GdOCl in P4/nmm (-3% uniaxial strain along [001]) was studied in DFT (r2SCAN), where its cell volume per atom equals 17.2 A^3/atom.

Within WC, SrCa₄Mg in P4/mmm is found to have a cell volume per atom of 37.5 A^3/atom.

CuGaF₄ in P4̄3m (at 4 GPa) was studied in DFT (r2SCAN) (remark: doubtful), where its cell volume per atom equals 13.7 A^3/atom.

Within HSE06+D3, Ga₃AlSe₃S in P3m1 (-0.75% (0001) biaxial strain) is found to have a cell volume per atom of 24.0 A^3/atom.

TaAg₂Al₂Ge in I4/mmm was studied in PET-OMat-S (machine-learned potential), where its cell volume per atom equals 17.2 A^3/atom.

C6H12Se2 in P-1 was studied in rVV10, where its cell volume per atom equals 10.3 A^3/atom.

Within hybrid DFT (HSE06), Ba₃Mg₃In₂Ga in P6̄2m (+2% (112̄0) biaxial strain) is found to have a cell volume per atom of 33.6 A^3/atom.

Within MACE-MPA-0 (machine-learned potential), Li3Mg in I4/mmm is found to have a cell volume per atom of 20.1 A^3/atom.

ZnGa6Al in P4/mmm (at 10 GPa) was studied in DFT-PBEsol (remark: doubtful: it relaxed to a cell whose proportions differ from the given one's by over 8%), where its cell volume per atom equals 15.1 A^3/atom.

Re2MoSe2Te4 in P3m1 was studied in rVV10, where its cell volume per atom equals 25.7 A^3/atom.

Within DFT (r2SCAN), LaGa₂ in P6/mmm is found to have a cell volume per atom of 23.9 A^3/atom. As measured, it has a volume of 23.72 Å³/atom (293 K, diffraction).

Pd₂CoNiGe₂ in P4̄m2 was studied in SG4, where its cell volume per atom equals 13.2 A^3/atom.

Within AM05, chalcopyrite CdSnAs2 in I-42d is found to have a cell volume per atom of 28.2 A^3/atom.

Pd₃Se₂ in R32 was studied in rev-vdW-DF2, where its cell volume per atom equals 19.2 A^3/atom.

TiSiO₄ (titanium orthosilicate) in Pmmm was studied in DFT-PBEsol, where its cell volume per atom equals 9.2 A^3/atom.

CH₄N₂O in P2₁2₁2 (at 0.5 GPa) was studied in rVV10, where its cell volume per atom equals 8.0 A^3/atom.